{"formula": "Sn₂SiGeO₈", "sg": "#71", "xc": "PBEsol", "remark": "doubtful: it includes the strain energy of another functional's geometry", "ΔHf [eV atom⁻¹]": -1.83}
{"formula": "In₄YSc₃N₈", "sg": "#156", "xc": "revTPSS", "ΔHf [eV atom⁻¹]": -0.75}
{"formula": "Ru4Ge3Si", "sg": "R3", "xc": "r2SCAN", "remark": "doubtful: it includes the strain energy of another functional's geometry", "ΔHf [eV atom⁻¹]": -0.36}
{"formula": "ZrTi₃Si₄", "sg": "#6", "xc": "MACE-MPA-0 (machine-learned potential)", "ΔHf [eV atom⁻¹]": -0.79}
{"formula": "Zn2La", "sg": "Fd-3m", "observed": "Zn2La (Imma): formation enthalpy = -101 kJ/mol (give or take 0.061, at 298 K, by solution calorimetry in tin)", "xc": "PET-OMAD-S (machine-learned potential)", "ΔHf [eV atom⁻¹]": -0.35}
{"formula": "BaSnS₂", "sg": "#14", "xc": "SevenNet-0 (machine-learned potential)", "ΔHf [eV atom⁻¹]": -1.32}
{"formula": "KLiNb2O6", "sg": "R3", "xc": "PBE", "ΔHf [eV atom⁻¹]": -2.51}
{"formula": "LiNbO3-type ZnTiO3", "sg": "R3c", "observed": "ZnTiO3 (R-3): formation enthalpy = -309.1 kcal/mol (298 K)", "xc": "LAK", "remark": "doubtful: it includes the strain energy of another functional's geometry", "ΔHf [eV atom⁻¹]": -2.73}
{"formula": "Ta₂Ag", "sg": "#65", "xc": "vdW-DF", "remark": "doubtful: it includes the strain energy of another functional's geometry", "ΔHf [eV atom⁻¹]": 0.36}
{"formula": "ZrSi₂C₂Sn", "sg": "#44", "xc": "PBE", "remark": "doubtful: it includes the strain energy of another functional's geometry", "ΔHf [eV atom⁻¹]": 0.19}
{"formula": "ScGe₂SbTe₅", "sg": "#156", "xc": "LDA", "ΔHf [eV atom⁻¹]": -0.41}
{"formula": "B2NAs", "sg": "P3m1", "xc": "LDA", "ΔHf [eV atom⁻¹]": 0.00}
{"formula": "Hf₃PtS₈", "sg": "#10", "xc": "PBE+D3(BJ)", "ΔHf [eV atom⁻¹]": -1.35}
{"formula": "Al₄TeSe₂S", "sg": "#156", "xc": "SevenNet-l3i5+D3(BJ) (machine-learned potential)", "ΔHf [eV atom⁻¹]": -0.59}
{"formula": "Pb2SSe", "sg": "P4/nmm", "xc": "r2SCAN+rVV10", "ΔHf [eV atom⁻¹]": -0.70}
{"formula": "NbMoCSi", "sg": "#25", "xc": "PBE", "ΔHf [eV atom⁻¹]": -0.09}